Computed values

Within DFT (r2SCAN), Bi8WMo2TeO24 [P2_1] is found to have a density of 8.60 g/cm3, an E_compound − E_competing phases of 12 meV/atom and a cohesion energy of 4.64 eV per atom.

NaPd3Tl5 [P6/mmm] was studied in DFT (r2SCAN), where its density equals 10.37 g/cm3, its E_compound − E_competing phases equals 39 meV/atom, its cohesion energy equals 2.81 eV per atom and its total density of states (TDOS) at EF equals 0.43 per eV per atom.

Within DFT (r2SCAN), the (100) facet of calcium ferrate(IV) (CaFeO3) [Pnma] is found to have a surface formation energy of 1.0 J/m².

Within DFT (r2SCAN), LiPrO2 [P2_1/c] is found to have an average volume per atom of 13 Å3/atom.

Within Boltzmann equation in r2SCAN, CaGa2AlON3 [P6_3mc] (temperature: 300) is found to have an isotropic average of the lattice thermal conductivity tensor at 300 K (Boltzmann transport, r2SCAN meta-GGA) of 46.56 W m⁻¹ K⁻¹, a lattice thermal conductivity along the least conductive direction at 300 K (r2SCAN) of 28.1 W m⁻¹ K⁻¹, a highest-to-lowest directional ratio of lattice thermal conductivity κl at 300 K obtained by solving the BTE with r2SCAN force constants of 1.98, a mean phonon Γ/ω at 300 K (r2SCAN BTE) of 0.50 % and an off-diagonal share of the lattice thermal conductivity at 300 K from r2SCAN Boltzmann transport of 0.00 %.

Within G₀W₀@r2SCAN, KTP-type potassium germanyl phosphate is found to have a smallest vertical quasi-particle gap at the G₀W₀ level with an r²SCAN reference of 6.96 eV and an Eg,dir − Eg (G0W0 on r2SCAN) of 0.00 eV.

Within DFT (r2SCAN), NaRuO3 [Cmcm] is found to have a maximum magnetic moment on an individual atom of 1.44 μB, a magnetic polarization J of 0.00 T and a lowest energy among non-FM spin configurations, referenced to FM of -56 meV per magnetic atom.

FePd3 [P6_3/mmc] was studied in DFT (r2SCAN), where its enthalpy of formation equals -0.1 eV per atom. When FePd3 (Pm-3m) is measured, the formation enthalpy is -63.99 kJ/mol (high-temperature direct synthesis calorimetry).

LiGaGe2As4 [I-42m] was studied in DFT (r2SCAN), where its bulk modulus B0 equals 58 GPa.

Within DFT (r2SCAN), In3S4 [P-43m] is found to have an enthalpy of formation of -0.6 eV per atom.

Within r2SCAN with the gap of HSE06, with independent particles, lanthanum nitride (LaN) [R3m] is found to have an extinction coefficient k of the film at 193 nm of 1.48 and a 193 nm refractive index (RI) of the film of 2.40.

Within hybrid DFT (HSE06), Hg2GeSiP4 [I-4] is found to have an enthalpy of formation of -0.1 eV per atom.

Ti5Fe7Sb4 [P-43m] was studied in DFT (r2SCAN), where its enthalpy of formation equals -0.1 eV per atom.

Sc3SiB5 [Amm2] was studied in DFT (r2SCAN), where its ρ(300 K) for 8 nm × 8 nm wire (r2SCAN, SOC-corrected where applicable) equals 20.3 uOhm cm, its τ_Drude (300 K, r2SCAN, SOC-corrected where applicable) equals 18.7 fs, its resistivity due to phonon scattering at 77 K, calculated with Ziman's formula equals 0.38 uOhm cm, its plasma frequency ωp (r²SCAN, with any spin-orbit correction) equals 4.81 eV, its temperature coefficient of the phonon-limited resistivity at 300 K (r2SCAN, with any spin-orbit correction) equals 0.517 % per K and its ρ_max/ρ_min over directions (r2SCAN, SOC-corrected where applicable) equals 1.65.

Within r2SCAN+D4, (CO2)(BF3)(CF4)(ClO2F)2 [C2] is found to have an average volume per atom of 15 Å3/atom.

Within r2SCAN+rVV10, a Zr2P4O13S(110) slab [C2] is found to have a surface formation energy of 0.7 J/m².

Within DFT (r2SCAN), LaDyNi3P3O [P4/nmm] is found to have a density of 7.18 g/cm3, an E_compound − E_competing phases of 24 meV/atom and a total density of states (TDOS) at EF of 0.50 per eV per atom.

Li5B4 [P-3m1] was studied in DFT (r2SCAN), where its magnetic moment equals 0.0 μ_B/atom.

BaGe2Te3Se2 [Fd-3m] was studied in G0W0 with spin-orbit coupling, where its calculated electronic band gap equals 1.5 eV.

Na4NiO3 [C2/m] was studied in r2SCAN+U, where its average volume per atom equals 13 Å3/atom.

Within DFT (r2SCAN), AgCuGa2O4 [P-6m2] is found to have an average volume per atom of 11 Å3/atom.

Within r2SCAN+rVV10, Ga3AlSb2As2 [P-4m2] is found to have an average volume per atom of 25 Å3/atom.

a LiZrSe2(10-11) slab [P-3m1] was studied in DFT (r2SCAN), where its vacuum work function equals 3.5 eV.

Ag2HgGeTe4 [I-4] was studied in Boltzmann transport at a constant relaxation time (r2SCAN's bands fitted to HSE06's, with spin-orbit coupling), where its peak thermoelectric power factor (PF) for electrons at 300 K with a constant relaxation time of 10 fs equals 0.8 μW/(cm K²), its maximum n-type power factor along the best axis at 300 K (τ = 10 fs) equals 0.8 μW/(cm K²), its peak thermoelectric power factor (PF) for holes at 300 K with a constant relaxation time of 10 fs equals 5.2 μW/(cm K²), its maximum p-type power factor along the best axis at 300 K (τ = 10 fs) equals 5.4 μW/(cm K²), its electron m*_cond at n = 10²⁰ cm⁻³ and 300 K equals 0.27 m0 and its n-type Seebeck coefficient S (CRTA, n = 10²⁰ cm⁻³, T = 300 K) equals -56 uV/K.